compound, space group, case, method, remark, result, lab value
LuNbC2, R-3m, -, MACE-MPA-0 (machine-learned potential), -, volume 12.8 Å³ per atom, -
GeSi2N4, No. 160, "ε_[1-100] = -2.4%, uniaxial", GFN1-xTB (tight binding), doubtful, hole mass (harmonic mean over directions) 1.654 m_e, -
CuAu-I-type Ga2AsSb, -, (001) in-plane biaxial strain of +1%, PBE+D3(BJ), -, "energy relative to the unstrained cell 1.495 meV/atom; mean in-plane stress, positive in tension 0.879 GPa", -
Li2O, No. 224, -, AM05, -, calculated smallest direct gap 3.300 eV, -
W2VNb, No. 12, -, DFT (PBE), -, volume 15.9 Å³ per atom, -
MoW4N5, No. 38, -, DFT (PBE), -, volume 10.3 Å³ per atom, -
Al8Ni4Tm, No. 139, -, DFT (PBE), -, energy of formation -0.59 eV per atom, -
orthorhombic NbKO3, -, -, HSE06 hybrid DFT, -, calculated band gap 3.26 eV, -
Ti2CuScO6, No. 121, -, DFT (PBE), doubtful, mean electron mass 1.66 electron masses, -
Pb4C3Ge, P-4m2, -, revPBE, -, density of states within about 0.2 eV of the Fermi level 0.188 states/eV per atom, -
WSeTe, -, "nanosheet, in-plane ε_xx = ε_yy = +1%", Stillinger-Weber (force field), -, "energy relative to the unstrained cell 2.611 meV/atom; mean in-plane stress, positive in tension 1.216 N/m", -
CsCl-type ZrCu, -, (111) in-plane biaxial strain of -3%, DFT (PBE), -, lattice constant a 3.245 Å; density 7.544 g/cm³; mean distance to the nearest neighbour 2.768 Å; shortest distance from Zr to its first shell of neighbours 2.768 Å; longest distance from Zr to its first shell of neighbours 2.931 Å; strain normal to the (111) plane 3.496 %, "unstrained ZrCu (amorphous): density = 7.3 g/cm³ (metallic glass); unstrained ZrCu (CsCl type, Pm-3m): a = 3.262 Å"
RuMo, No. 221, -, DFT (PBE), -, density of states within about 0.2 eV of the Fermi level 1.837 states/eV per atom; mean Fermi velocity 3.622 10⁵ m/s; spin polarisation near the Fermi level 20.76 %; largest spin moment on one atom 0.431 μB; energy relative to the P-3m1 structure 222.0 meV/atom, -
AlCuO2, No. 123, -, PBE+D3(BJ), -, mean Fermi velocity 1.796 10⁵ m/s, -
Ti2WHfSi4, No. 6, "ε_[100] = -0.8%, uniaxial", DFT (PBE), -, density of states within about 0.2 eV of the Fermi level 0.553 states/eV per atom, -
Ga3InO6, No. 8, "ε_[100] = -3%, uniaxial", HSE06@PBE, -, calculated smallest direct gap 3.392 eV, "In0.5Ga1.5O3 (alloy, monoclinic beta-Ga2O3 type (dominant), C2/m): band gap = 4.55 eV (film)"
HfCs2Br3I3, No. 160, -, DFT (PBEsol), -, volume 39.4 Å³ per atom, -
SnSi5C4Ge2, No. 8, (010) in-plane biaxial strain of +1.5%, r2SCAN meta-GGA, -, "density of states within about 0.4 eV of the Fermi level 0.093 states/eV per atom; energy relative to the unstrained cell 6.488 meV/atom; mean in-plane stress, positive in tension 4.624 GPa", -
ReSSe, No. 187, -, PBE+D3(BJ), -, volume 17.9 Å³ per atom, -
AlIn2As3, No. 156, -, DFT (PBE), -, calculated smallest direct gap 0.229 eV, -
TiSnS2Se2, P3m1, on the lattice of HfSnS2Se2, r2SCAN+D3(BJ), -, mean distance to the nearest neighbour 2.569 Å; mean distance from the Ti site to its 6 nearest neighbours 2.544 Å, -
rock-salt CaTe, Fm-3m, -, GW (G0W0 from PBE), -, calculated smallest direct gap 4.209 eV, -
In2AsSb, No. 115, -, DFT (PBE), -, energy of formation -0.17 eV per atom, -
WMoO6, P21/m, at 8 GPa, DFT (PBE), -, change in volume -6.051 %, -
C11b WSi2, -, "ε_[001] = +2%, uniaxial", DFT (PBEsol), -, lattice constant a 3.193 Å; lattice constant c 7.976 Å; density 9.803 g/cm³; mean distance to the nearest neighbour 2.614 Å; shortest distance from Si to its first shell of neighbours 2.614 Å; longest distance from Si to its first shell of neighbours 2.671 Å, "unstrained WSi2 (MoSi2 type (C11b), I4/mmm): density = 9.75 g/cm³ (X-ray density); unstrained WSi2 (MoSi2 type, I4/mmm): a = 3.21 Å"
BiAgCs2IBr5, No. 107, -, DFT (PBEsol), -, hole mass (harmonic mean over directions) 0.328 m_e, -
Ga3Sc2YN6, No. 8, at the lattice parameters of YSc2In3N6, DFT (PBEsol), -, mean electron mass 0.20 electron masses, -
cubic VPbO3, -, -, HSE06 hybrid DFT, doubtful, net moment 0.20 μB per atom, -
Sn8Ga8Rh7Gd6, No. 225, -, PBE+U, -, net moment 1.51 μB per atom, -
SnZn2GeO6, No. 146, -, SevenNet-0 (machine-learned potential), -, lowest optical phonon at the zone centre (negative if imaginary) 106.3 cm⁻¹, -
SrCaO4, No. 97, "ε_[001] = +1.5%, uniaxial", r2SCAN meta-GGA, without LO-TO splitting, top optical phonon 871 cm⁻¹, -
MoZrN2, No. 187, "ε_[1-100] = -0.5%, uniaxial", DFT (PBE), -, volume 11.0 Å³ per atom, -